First-principles data

With r²SCAN, we obtain for the sodium barium oxide Na4BaO3 in #166 an average volume per atom of 15.7 Å^3/atom.
With r²SCAN, we obtain for rock-salt ZrC an average volume per atom of 13.1 Å^3/atom. As measured, ZrC (Fm-3m) has a volume of 12.98 Å³/atom (298 K, diffraction).
Calculations on CeTh3 intermetallic in #221 with GGA-PBE yield an average volume per atom of 31.0 Å^3/atom.
With r²SCAN, we obtain for Al3SiCN3 in P3m1 an average volume per atom of 10.4 Å^3/atom.
With r²SCAN, we obtain for SrOHCl in #186 an average volume per atom of 18.6 Å^3/atom.
Calculations on BaRh3Ge2 in Imma with r²SCAN yield an average volume per atom of 18.2 Å^3/atom.
Calculations on pyrite-type PtSb2 with r²SCAN+rVV10 yield an average volume per atom of 22.7 Å^3/atom. Experiment gives PtSb2 (Pa-3) a volume of 22.28 Å³/atom (diffraction).
Calculations on Pd6SiAs2 in #189 with r²SCAN yield an average volume per atom of 15.0 Å^3/atom.
With r²SCAN+rVV10, we obtain for Cs2PbCl6 in Fm-3m an average volume per atom of 30.9 Å^3/atom. In experiments on it, the volume is 31.39 Å³/atom (diffraction).
With r²SCAN+rVV10, we obtain for RbI3 in Pnma an average volume per atom of 42.8 Å^3/atom.
With r²SCAN+D4, we obtain for NbO2F in #28 an average volume per atom of 15.0 Å^3/atom.
Calculations on the potassium sodium zinc phosphide KNaZn2P2 in #164 with r²SCAN+rVV10 yield an average volume per atom of 21.5 Å^3/atom.